DFT (PBEsol) predicts that fluorite cadmium(II) fluoride has a V/N of 13.2 Å³/atom. In the lab, CdF2 (Fm-3m) shows a volume of 13.03 Å³/atom (diffraction).
DFT (PBEsol) gives CaCrO4 (calcium chromate) in I4_1/amd a static dielectric constant of 8.5.